DFT (PBE) gives CdSnTe<sub>3</sub> [R3m, #160] (+3% uniaxial strain parallel to [1-100]) a lattice parameter a of 4.481 Å, a unit-cell parameter c of 27.45 Å, a mass density of 6.543 g/cm³, an avg. NN distance r<sub>NN</sub> of 3.004 Å, a shortest Cd–neighbor distance in the first coordination shell of 2.924 Å and a maximum first-shell bond length around cadmium of 3.230 Å. DFT (PBE) gives ZrTi<sub>3</sub>O<sub>8</sub> [P1, #1] a lattice parameter a of 3.881 Å, a b of 5.678 Å, a unit-cell parameter c of 7.712 Å, a mass density of 4.031 g/cm³, an avg. NN distance r<sub>NN</sub> of 1.932 Å and a shortest O–neighbor distance in the first coordination shell of 1.877 Å. PBE+D3(BJ) predicts that InB<sub>3</sub>N<sub>3</sub>As [Pmm2, #25] (at 0.5 GPa) has a lattice parameter a of 2.609 Å, a b of 6.650 Å, a unit-cell parameter c of 8.250 Å, a mass density of 3.065 g/cm³, an avg. NN distance r<sub>NN</sub> of 1.554 Å and a shortest In–neighbor distance in the first coordination shell of 2.214 Å. DFT (PBEsol) gives wurtzite gallium monoarsenide a lattice parameter a of 3.994 Å, a unit-cell parameter c of 6.581 Å, a mass density of 5.284 g/cm³ and an avg. NN distance r<sub>NN</sub> of 2.450 Å. In the lab, GaAs (P63mc) shows a = 3.989, c = 6.564 Å (powder). In the lab, GaAs (zincblende, F-43m) shows a density of 5.32 g/cm³ (300 K). DFT (PBE) gives aluminum(III) oxide [R-3, #148] (under biaxial strain of -4.5% in the (0001) plane) a lattice parameter a of 4.631 Å, a unit-cell parameter c of 13.83 Å, a mass density of 3.954 g/cm³, an avg. NN distance r<sub>NN</sub> of 1.816 Å, a shortest O–neighbor distance in the first coordination shell of 1.797 Å and a maximum first-shell bond length around oxygen of 1.980 Å. Measurements on unstrained Al2O3 (alumina) find a density of 3.9 g/cm³. DFT-LDA predicts that ScInAlN3 [P3m1] has a lattice parameter a of 3.099 Å, a unit-cell parameter c of 7.553 Å, a mass density of 6.048 g/cm³ and an avg. NN distance r<sub>NN</sub> of 2.155 Å. PBE+U gives KNiGeO<sub>4</sub> [Cc, #9] a lattice parameter a of 5.337 Å, a b of 9.237 Å, a unit-cell parameter c of 9.317 Å and a conventional-cell β of 90.00 °. DFT (PBEsol) predicts that MgLaTl [P-62m] (+1.6% uniaxial strain along [11-20]) has a lattice parameter a of 7.762 Å, a unit-cell parameter c of 4.761 Å, a mass density of 7.304 g/cm³, an avg. NN distance r<sub>NN</sub> of 3.106 Å, a shortest Mg–neighbor distance in the first coordination shell of 2.991 Å and a maximum first-shell bond length around magnesium of 3.756 Å. Experimentally, unstrained MgLaTl (P-62m) has a = 7.813, c = 4.778 Å (diffraction). DFT (PBE) gives vacancy-ordered double perovskite caesium hexachloroplumbate(IV) (at 3 GPa) a lattice parameter a of 10.14 Å, a mass density of 4.373 g/cm³, an avg. NN distance r<sub>NN</sub> of 2.778 Å, a shortest Cl–neighbor distance in the first coordination shell of 2.548 Å, a maximum first-shell bond length around chlorine of 2.548 Å and a change in cell volume of -17.67 %. Experiment gives Cs2PbCl6 (K2PtCl6 type, Fm-3m) at ambient pressure a = 10.42 Å. DFT (PBEsol) predicts that Zr<sub>2</sub>Ti<sub>3</sub>N<sub>5</sub> [R-3m, #166] has a lattice parameter a of 3.082 Å, a unit-cell parameter c of 37.63 Å, a mass density of 6.377 g/cm³, an avg. NN distance r<sub>NN</sub> of 2.156 Å, a shortest N–neighbor distance in the first coordination shell of 2.135 Å and a maximum first-shell bond length around nitrogen of 2.243 Å. DFT (PBEsol) predicts that TiZrO<sub>4</sub> [Cmmm, #65] (at 5 GPa) has a lattice parameter a of 6.646 Å, a b of 6.586 Å, a unit-cell parameter c of 3.094 Å, a mass density of 4.981 g/cm³, an avg. NN distance r<sub>NN</sub> of 1.970 Å and a mean distance between the zirconium site and the 6 closest atoms of 2.068 Å. In the lab, TiZrO4 (orthorhombic, Pbcn) at ambient pressure shows a density of 5.15 g/cm³ (theoretical density from unit cell). PBE+D3(BJ) gives HfZr3Se8 [P-3m1] a lattice parameter a of 7.469 Å, a unit-cell parameter c of 6.047 Å, a mass density of 6.162 g/cm³, an avg. NN distance r<sub>NN</sub> of 2.675 Å, a shortest Hf–neighbor distance in the first coordination shell of 2.669 Å and a maximum first-shell bond length around hafnium of 2.669 Å. r2SCAN meta-GGA gives TaSnS<sub>2</sub> [P6<sub>3</sub>/mmc, #194] a lattice parameter a of 3.327 Å, a unit-cell parameter c of 17.52 Å, a mass density of 7.196 g/cm³, an avg. NN distance r<sub>NN</sub> of 2.559 Å, a shortest S–neighbor distance in the first coordination shell of 2.471 Å and a maximum first-shell bond length around sulfur of 2.471 Å. As measured, it has a = 3.298, c = 17.4 Å (diffraction) and a density of 7.31 g/cm³ (density from cell, neutron powder diffraction). r2SCAN meta-GGA gives alpha-elemental tin (at 2 GPa) a lattice parameter a of 6.477 Å, a mass density of 5.805 g/cm³, an avg. NN distance r<sub>NN</sub> of 2.804 Å, a shortest Sn–neighbor distance in the first coordination shell of 2.804 Å, a maximum first-shell bond length around tin of 2.804 Å and a change in cell volume of -4.115 %. When Sn (gray tin, Fd-3m) at ambient pressure is measured, the density is 5.75 g/cm³. When Sn (gray tin, diamond, Fd-3m) at ambient pressure is measured, a = 6.46 Å (298 K). DFT (PBEsol) gives Mo<sub>2</sub>Si<sub>5</sub>C<sub>7</sub> [R3m, #160] (under biaxial strain of +2% in the (0001) plane) a lattice parameter a of 3.153 Å, a unit-cell parameter c of 55.08 Å, a mass density of 4.373 g/cm³, an avg. NN distance r<sub>NN</sub> of 1.923 Å, a shortest Si–neighbor distance in the first coordination shell of 1.889 Å and a maximum first-shell bond length around silicon of 1.920 Å. DFT (PBE) predicts that RbLuSe2 [R-3m] (-1.5% uniaxial strain along [0001]) has a lattice parameter a of 4.179 Å, a unit-cell parameter c of 23.57 Å, a mass density of 5.845 g/cm³, an avg. NN distance r<sub>NN</sub> of 2.990 Å, a shortest Lu–neighbor distance in the first coordination shell of 2.848 Å and a maximum first-shell bond length around lutetium of 2.848 Å. As measured, unstrained RbLuSe2 (R-3m) has a = 4.129, c = 23.614 Å (153 K, X-ray diffraction). DFT (PBE) gives ScGaO<sub>3</sub> [C2/m, #12] (under biaxial strain of -1.2% in the (010) plane) a lattice parameter a of 12.82 Å, a b of 3.222 Å, a unit-cell parameter c of 5.941 Å, a mass density of 4.508 g/cm³, an avg. NN distance r<sub>NN</sub> of 1.901 Å and a shortest Ga–neighbor distance in the first coordination shell of 1.847 Å. r2SCAN meta-GGA gives CoNi3Ge2Si2 [Pmm2] (-3.6% uniaxial strain along [010]) a lattice parameter a of 3.212 Å, a b of 3.165 Å, a unit-cell parameter c of 18.93 Å, a mass density of 7.531 g/cm³, an avg. NN distance r<sub>NN</sub> of 2.332 Å and a shortest Ni–neighbor distance in the first coordination shell of 2.260 Å. PBE+U gives BaGdCuSe<sub>3</sub> [Cmcm, #63] a lattice parameter a of 4.211 Å, a b of 14.10 Å and a unit-cell parameter c of 10.80 Å. In experiments on it, a = 4.184 Å (153 K, on the paper's own axes). DFT (PBEsol) predicts that bismuth arsenide [R3m, #160] has a lattice parameter a of 4.182 Å, a unit-cell parameter c of 10.75 Å, a mass density of 8.684 g/cm³ and an avg. NN distance r<sub>NN</sub> of 2.830 Å. r2SCAN meta-GGA predicts that Pd<sub>3</sub>Au<sub>3</sub>Sn<sub>2</sub> [Pmm2, #25] (under biaxial strain of -2.4% in the (001) plane) has a lattice parameter a of 4.582 Å, a b of 5.815 Å, a unit-cell parameter c of 5.206 Å, a mass density of 13.74 g/cm³, an avg. NN distance r<sub>NN</sub> of 2.810 Å and a shortest Pd–neighbor distance in the first coordination shell of 2.760 Å. DFT (PBEsol) predicts that Na2Mn2AsSb [P4mm] (-2.4% uniaxial strain along [110]) has a lattice parameter a of 4.119 Å, a unit-cell parameter c of 7.304 Å, a mass density of 4.725 g/cm³, an avg. NN distance r<sub>NN</sub> of 2.709 Å, a shortest Na–neighbor distance in the first coordination shell of 3.042 Å and a maximum first-shell bond length around sodium of 3.637 Å. DFT (PBEsol) gives hafnium zirconate [P-4m2, #115] (under biaxial strain of +0.5% in the (001) plane) a lattice parameter a of 3.587 Å, a unit-cell parameter c of 5.144 Å, a mass density of 8.373 g/cm³, an avg. NN distance r<sub>NN</sub> of 2.072 Å, a shortest Hf–neighbor distance in the first coordination shell of 2.066 Å and a maximum first-shell bond length around hafnium of 2.066 Å. rVV10 gives Ge<sub>2</sub>Sc<sub>2</sub>Te<sub>5</sub> [P-3m1, #164] (+3% uniaxial strain parallel to [1-100]) a lattice parameter a of 4.324 Å, a unit-cell parameter c of 17.10 Å, a mass density of 5.333 g/cm³, an avg. NN distance r<sub>NN</sub> of 2.962 Å, a shortest Ge–neighbor distance in the first coordination shell of 3.018 Å and a maximum first-shell bond length around germanium of 3.072 Å. DFT (PBEsol) gives ScTiAl<sub>2</sub>O<sub>6</sub> [R3, #146] a lattice parameter a of 5.019 Å, a unit-cell parameter c of 13.26 Å, a mass density of 4.182 g/cm³ and an avg. NN distance r<sub>NN</sub> of 1.907 Å. PBE+U predicts that Ba<sub>2</sub>VTeO<sub>6</sub> [R-3m, #166] has a lattice parameter a of 5.930 Å and a unit-cell parameter c of 29.47 Å. PBE+U predicts that Mg<sub>3</sub>NiCr<sub>8</sub>O<sub>16</sub> [Cm, #8] has a lattice parameter a of 10.31 Å, a b of 6.032 Å, a unit-cell parameter c of 10.31 Å and a conventional-cell β of 108.9 °. DFT (PBEsol) predicts that HfMoN2 [P-6m2] (+2% biaxial strain in the (0001) plane) has a lattice parameter a of 3.035 Å, a unit-cell parameter c of 5.425 Å, a mass density of 11.61 g/cm³, an avg. NN distance r<sub>NN</sub> of 2.198 Å, a shortest Mo–neighbor distance in the first coordination shell of 2.179 Å and a maximum first-shell bond length around molybdenum of 2.179 Å. DFT (PBEsol) predicts that Sc<sub>2</sub>Ni<sub>2</sub>SnTe [R3m, #160] (at 3 GPa) has a lattice parameter a of 4.244 Å, a unit-cell parameter c of 20.78 Å, a mass density of 6.973 g/cm³, an avg. NN distance r<sub>NN</sub> of 2.563 Å, a shortest Ni–neighbor distance in the first coordination shell of 2.523 Å and a maximum first-shell bond length around nickel of 2.650 Å. DFT (PBE) gives MnFePtNi [Pmmm, #47] (under biaxial strain of +0.8% in the (010) plane) a lattice parameter a of 3.695 Å, a b of 3.733 Å, a unit-cell parameter c of 3.827 Å, a mass density of 11.47 g/cm³, an avg. NN distance r<sub>NN</sub> of 2.626 Å and a shortest Pt–neighbor distance in the first coordination shell of 2.626 Å. rev-vdW-DF2 gives FeWS3Se [No. 156] (1 GPa) a lattice parameter a of 3.214 Å, a unit-cell parameter c of 11.56 Å, a mass density of 6.657 g/cm³, an avg. NN distance r<sub>NN</sub> of 2.367 Å, a shortest Fe–neighbor distance in the first coordination shell of 2.267 Å and a maximum first-shell bond length around iron of 2.268 Å. DFT (PBE) predicts that In<sub>2</sub>GeSiO<sub>7</sub> [Cm, #8] (under biaxial strain of +3.6% in the (001) plane) has a lattice parameter a of 6.963 Å, a b of 9.182 Å, a unit-cell parameter c of 4.740 Å, a mass density of 5.004 g/cm³, an avg. NN distance r<sub>NN</sub> of 1.784 Å and a shortest Ge–neighbor distance in the first coordination shell of 1.752 Å.